Computed values

[PBE] YSc5N6 (space group P-3m1), +1.2% biaxial strain in the (0001) plane: DOS within ~0.4 eV of EF = 0.037 states/eV per atom
[optB88-vdW] cubic cobalt (space group #225), -1% uniaxial strain along [110]: DOS within ~0.2 eV of EF = 1.141 states/eV per atom, mean Fermi speed = 3.717 10⁵ m/s, spin polarization ratio near the Fermi energy = -72.74 %, largest on-site spin moment = 1.591 μB [expt.: Co (cubic close-packed (fcc), nanocrystalline, Fm-3m): ordered moment = 1.8 μB (film, 21.6 nm, for Co, 300 K, SQUID magnetometry)]
[r²SCAN] tetragonal Zn6K2O7 (space group #136), -2.4% biaxial strain in the (001) plane: lattice parameter a = 10.59 Å, cell length c = 3.412 Å, volumetric mass density = 5.060 g/cm³, average nearest-neighbor distance = 2.028 Å, minimum first-shell distance around Zn = 1.865 Å, first-shell Zn bond distance (max.) = 2.000 Å
[PBE] cesium silver indium chloride double perovskite (space group #225), at 2 GPa (remark: without LO-TO splitting): ω_max(Γ) = 282 1/cm [expt.: Cs2AgInCl6 (Fm-3m) at ambient pressure: highest zone-centre phonon = 298 cm⁻¹ (powder, Raman spectroscopy)]
[PBE] YSc2InN4 (space group I-4m2): CBM effective mass = 0.29 m_0
[PET-OMat-S (machine-learned potential)] Ba2HgCuO4 (space group P4/mmm), +0.8% biaxial strain in the (100) plane: volume per atom = 19.2 Å3/atom
[r²SCAN] monoclinic CoCr3Fe2O8 (space group #8): net spin moment = 0.03 μB/atom
[PBE] hexagonal lanthanum oxysulfide (space group #164), +2.25% shear strain between [11-20] and [1-100]: E(ε) − E(0) = 1.376 meV/atom, τ_shear = 0.982 GPa
[PBE] orthorhombic In2Ga2Sr (space group #44), -1.6% biaxial strain in the (010) plane: first-shell In bond distance (max.) = 2.921 Å, lattice strain perpendicular to the (010) planes = 1.468 %
[HSE06@PBE] tetragonal InNaTe2 (space group #140): theoretical minimum direct energy gap = 1.483 eV
[r2SCAN+rVV10] Mg2CuZnO4 (space group P4mm): DOS within ~0.2 eV of EF = 0.128 states/eV per atom, spin polarization ratio near the Fermi energy = -92.93 %, largest on-site spin moment = 0.632 μB
[LDA] rhombohedral ordered PbSnS1.5Se0.5 (space group #160): elastic tensor component C44 = 55.20 GPa, Poisson's ratio (Voigt–Reuss–Hill average) = 0.256, speed of sound (longitudinal, polycrystalline) = 3.952 km s⁻¹, isotropic aggregate VS = 2.262 km s⁻¹, Debye temperature derived from elastic moduli = 258.0 K
[PBE] Ge4Si (space group C2/m): minimum first-shell distance around Si = 2.378 Å, first-shell Si bond distance (max.) = 2.449 Å
[Stillinger-Weber (force field)] trigonal Cd3SSe2 (space group #156): volume per atom = 26.7 Å3/atom
[PBEsol] hexagonal hafnium mononitride (space group #194), started as NiAs type: volume per atom = 11.8 Å3/atom [expt.: HfN (Fm-3m): volume = 11.53 Å³/atom (diffraction)]
[PBEsol] L12 Zn3Ti (space group #221): elastic tensor component C44 = 85.12 GPa, Poisson's ratio (Voigt–Reuss–Hill average) = 0.311, speed of sound (longitudinal, polycrystalline) = 5.048 km s⁻¹, isotropic aggregate VS = 2.646 km s⁻¹, Debye temperature derived from elastic moduli = 362.4 K
[PW91] rhombohedral ordered Sc0.5In0.5N (space group #166), -1.6% biaxial strain in the (0001) plane: E(ε) − E(0) = 8.380 meV/atom, mean biaxial stress (tension positive) = -6.994 GPa
[PET-OMat-S (machine-learned potential)] Al8As7Sb (space group Pm): volume per atom = 24.3 Å3/atom
[PBEsol] Pt3NiAl4 (space group R3), +1% uniaxial strain along [1-100]: lattice parameter a = 6.852 Å, cell length c = 8.288 Å, volumetric mass density = 11.19 g/cm³, average nearest-neighbor distance = 2.510 Å, minimum first-shell distance around Pt = 2.506 Å, first-shell Pt bond distance (max.) = 3.049 Å
[PBE0] trigonal ZnMg2O3 (space group #164), -3.6% uniaxial strain along [0001], other dimensions held: theoretical minimum direct energy gap = 5.893 eV
[SevenNet-0+D3(BJ) (machine-learned potential)] monoclinic AgLi2Br3 (space group #12): GH = 12.94 GPa, E_VRH = 34.28 GPa, Poisson's ratio (Voigt–Reuss–Hill average) = 0.325, speed of sound (longitudinal, polycrystalline) = 3.249 km s⁻¹, isotropic aggregate VS = 1.655 km s⁻¹, Debye temperature derived from elastic moduli = 199.6 K
[MACE-MPA-0 (machine-learned potential)] tetragonal V2ZrN3 (space group #139): volume per atom = 10.2 Å3/atom
[PET-OMat-S (machine-learned potential)] FeReS4 (space group P2/m): lowest optical phonon frequency at Γ (imaginary shown as negative) = 155.3 1/cm
[CHGNet 0.3.0 (machine-learned potential)] SnGeSi2N4 (space group I-4), at 8 GPa (remark: doubtful: it relaxed to a cell whose proportions differ from the given one's by over 8%): volume per atom = 11.8 Å3/atom